- FeCd2ClBr5 [P3m1], -0.75% biaxial strain parallel to (0001): rVV10 strain normal to the (0001) plane 0.683 %
- KSc2CuO4 [C2/m]: DFT (PBEsol) lattice constant a 13.19 Å, lattice constant b 3.217 Å, lattice constant c 5.509 Å, density 3.993 g/cm³, mean distance to the nearest neighbour 1.995 Å, β of the conventional cell 114.1 °
- CdZnW2O8 [P2], at 20 GPa: HSE06@PBE calculated band gap 4.62 eV
- InBi2SbTe6 [R3m]: PBE+D3(BJ) energy of formation -0.20 eV per atom
- hexagonal close-packed yttrium, uniaxial strain ε = +1.5% along [11-20]: r2SCAN+rVV10 volume 33.4 Å³ per atom [experimental value: unstrained Y (P63/mmc): volume 33.79 Å³/atom (diffraction)]
- NbAs (niobium arsenide) [Fm-3m]: DFT (r2SCAN) density of states within about 0.2 eV of the Fermi level 0.869 states/eV per atom, mean Fermi velocity 5.712 10⁵ m/s
- cubic potassium niobate, uniaxial strain ε = +2.4% along [111]: PET-MAD-S 1.6 (machine-learned potential) (remark: without LO-TO splitting) top optical phonon 456 cm⁻¹ [experimental value: unstrained KNbO3 (cubic, Pm-3m): highest zone-centre phonon 815 cm⁻¹ (1180 K, LO3 mode, IR reflectance)]
- Cd3SeTe2 [Imm2]: DFT (PBEsol) calculated band gap 0.47 eV